TaGeSi (space group #8) was studied in PBE, where its cell volume per atom equals 15.7 Å³/atom.
Al2LuYO6 (space group P-3m1) (under 5 GPa pressure) was studied in PBEsol, where its cell volume per atom equals 11.1 Å³/atom.
FeCoNi<sub>2</sub> (space group #47) (-2% (001) biaxial strain) was studied in SevenNet-l3i5 (machine-learned potential), where its cell volume per atom equals 10.7 Å³/atom.
CoSb<sub>3</sub> skutterudite was studied in PET-OMAD-S (machine-learned potential), where its cell volume per atom equals 22.7 Å³/atom. Experiment gives CoSb3 (Im-3) a volume of 23.05 Å³/atom (diffraction).
Within PBE+D3(BJ), ordered In<sub>0.5</sub>Ga<sub>0.5</sub>Se (space group #160) (+1% (0001) biaxial strain) is found to have a cell volume per atom of 27.0 Å³/atom.
Within PET-OMat-S (machine-learned potential), LiMg2 (space group P63/mmc) (-2% uniaxial strain along [0001]) is found to have a cell volume per atom of 21.3 Å³/atom.
Within PET-OMAD-S (machine-learned potential), SiC<sub>3</sub> (space group #115) is found to have a cell volume per atom of 7.9 Å³/atom.
MgSnTe<sub>2</sub> (space group #123) was studied in PBEsol, where its cell volume per atom equals 29.1 Å³/atom.
Within PET-OMat-S (machine-learned potential), InBN<sub>2</sub> (space group #156) is found to have a cell volume per atom of 10.8 Å³/atom.
BaHfS<sub>3</sub> (space group #99) was studied in PBE, where its cell volume per atom equals 25.1 Å³/atom.
Within PBE+D3(BJ), In4Se3S (space group P-6m2) is found to have a cell volume per atom of 28.2 Å³/atom.
Within PBEsol, Zn<sub>2</sub>AsI (space group #160) (+2% (0001) biaxial strain) is found to have a cell volume per atom of 27.5 Å³/atom.
Within LDA, rock-salt PbTe (space group Fm-3m) is found to have a cell volume per atom of 32.1 Å³/atom. As measured, it has a volume of 29.18 Å³/atom (diffraction).
Within PBEsol, PtNi<sub>3</sub>Si<sub>4</sub> (space group #6) (+0.5% (001) biaxial strain) is found to have a cell volume per atom of 12.7 Å³/atom.
Within LDA, ordered Sn<sub>0.25</sub>Ge<sub>0.625</sub>Si<sub>0.125</sub> (space group #156) (+2.25% uniaxial deformation along [0001]) is found to have a cell volume per atom of 25.0 Å³/atom.
Within PBEsol, MoRuSi (space group #216) is found to have a cell volume per atom of 15.9 Å³/atom.
HgCdSTe (space group R3m) was studied in LDA, where its cell volume per atom equals 28.8 Å³/atom.
La<sub>2</sub>NiTiO<sub>6</sub> (space group #123) was studied in PBEsol, where its cell volume per atom equals 11.5 Å³/atom.
TaV<sub>2</sub>HfSi<sub>4</sub> (space group #47) (external pressure of 4 GPa) was studied in PET-OMat-S (machine-learned potential), where its cell volume per atom equals 14.5 Å³/atom.
Within r2SCAN, SnGeN2 (space group I-42d) (at 8 GPa) is found to have a cell volume per atom of 13.5 Å³/atom.
wurtzite InP (space group #186) was studied in MACE-MPA-0 (machine-learned potential), where its cell volume per atom equals 26.7 Å³/atom. As measured, InP (F-43m) has a volume of 25.27 Å³/atom (diffraction).
orthorhombic BaTiO<sub>3</sub> was studied in LDA, where its cell volume per atom equals 12.4 Å³/atom. Measurements on BaTiO3 (Amm2) find a volume of 12.87 Å³/atom (diffraction).
HfTa<sub>4</sub>C<sub>5</sub> (space group #71) (-0.5% uniaxial deformation along [001]) was studied in PBE, where its cell volume per atom equals 11.4 Å³/atom.
InGa<sub>3</sub>PAs<sub>3</sub> (space group #25) was studied in PBE, where its cell volume per atom equals 24.4 Å³/atom.